Computed values

When CaGaSiH (space group P3m1) is calculated with MACE-MPA-0 (machine-learned potential), the atomic volume is 17 A^3/atom. When it is measured, the volume is 17.26 Å³/atom (diffraction). We ran rev-vdW-DF2 on NaCl-type BaSe (external pressure of 2 GPa) and found that its atomic volume is 34 A^3/atom. Measurements on BaSe (Fm-3m) at ambient pressure find a volume of 35.94 Å³/atom (diffraction).